DFT (PBE) run on fcc tungsten finished: average volume per atom = 16.5 Å³ per atom; vs lab value: W (Im-3m): volume 15.85 Å³/atom (298 K, diffraction)
PET-OMAD-S (machine-learned potential) run on SnGe₃Te₄ [Cm] finished: average volume per atom = 27.3 Å³ per atom
DFT (PBEsol) run on LiSbS₂ [C2/c] finished: average volume per atom = 19.7 Å³ per atom
DFT (PBEsol) run on Ga₄As₃P [Pmm2] finished: average volume per atom = 22.0 Å³ per atom
DFT (PBE) run on Hf2CoNi3Si4 [C222], -1.5% biaxial strain in the (100) plane finished: average volume per atom = 13.4 Å³ per atom
PET-OMat-S (machine-learned potential) run on LaPO4 [P6222] finished: average volume per atom = 16.5 Å³ per atom; vs lab value: LaPO4 (P21/c): volume 12.79 Å³/atom (diffraction)
DFT (PBE) run on Si₂CGe [P3m1], -2% isotropic strain within the (101̄0) plane finished: average volume per atom = 15.2 Å³ per atom
PET-OMat-S (machine-learned potential) run on TiV₂NbO₈ [Pm], -3% strain applied along the [001] axis (remark: doubtful: it relaxed to a cell whose proportions differ from the given one's by over 8%) finished: average volume per atom = 17.8 Å³ per atom